HfSiC$_{2}$ (space group No. 160) by HSE06@PBE -> calculated smallest direct gap 2.115 eV
NaYF$_{4}$ (space group No. 166), (11$\bar{2}$0) face, film 3.9 angstroms in thickness by DFT-PBEsol -> calculated smallest direct gap 6.727 eV
rock-salt SrS (space group Fm-3m) by DFT-HSE06 -> calculated smallest direct gap 4.001 eV [lab value: smallest direct gap = 4.83 eV (NaCl structure, 2 K, at X)]
BaCdSbF (space group P4/nmm) by HSE06@PBE -> calculated smallest direct gap 0.841 eV
alpha-PbO2-type TiO$_{2}$, (0 0 1) face, film 12.2 angstroms in thickness by DFT-HSE06 -> calculated smallest direct gap 3.941 eV [lab value: bulk TiO2 (anatase, I41/amd): smallest direct gap = 3.98 eV (experiment quoted from earlier work)]
ordered PbSe$_{0.5}$Te$_{0.5}$ (space group No. 166) by DFT (LDA) -> calculated smallest direct gap 0.516 eV [lab value: PbSe0.5Te0.5 (alloy, Fm-3m): band gap = 0.3 eV (300 K, optical gap)]
1T-HfS2 (space group P-3m1), sheet, 4 layers by DFT-HSE06 -> calculated smallest direct gap 2.751 eV
rutile-type SiO$_{2}$, (1 0 0) face, film 6.4 angstroms in thickness by optB88-vdW -> calculated smallest direct gap 4.388 eV [lab value: bulk SiO2 (P42/mnm): optical gap = 8.75 eV (single crystal, 290 K, optical absorption threshold)]
γ-InSe by HSE06@PBE -> calculated smallest direct gap 0.861 eV [lab value: smallest direct gap = 1.35 eV (rhombohedral)]
monoclinic CdPbI4 (space group P2/m) by DFT-HSE06 -> calculated smallest direct gap 3.355 eV
ordered InSe$_{0.5}$S$_{0.5}$ (space group No. 164), 2D form, 2-layer stack by PBE+D2 -> calculated smallest direct gap 1.257 eV
tetragonal SrTiO$_{3}$ (space group No. 140), (1 0 0) face, film 8.2 angstroms in thickness by DFT-HSE06 -> calculated smallest direct gap 4.016 eV [lab value: bulk SrTiO3 (perovskite, I4/mcm): band gap = 3.26 eV (single crystal, 3 K, optical absorption)]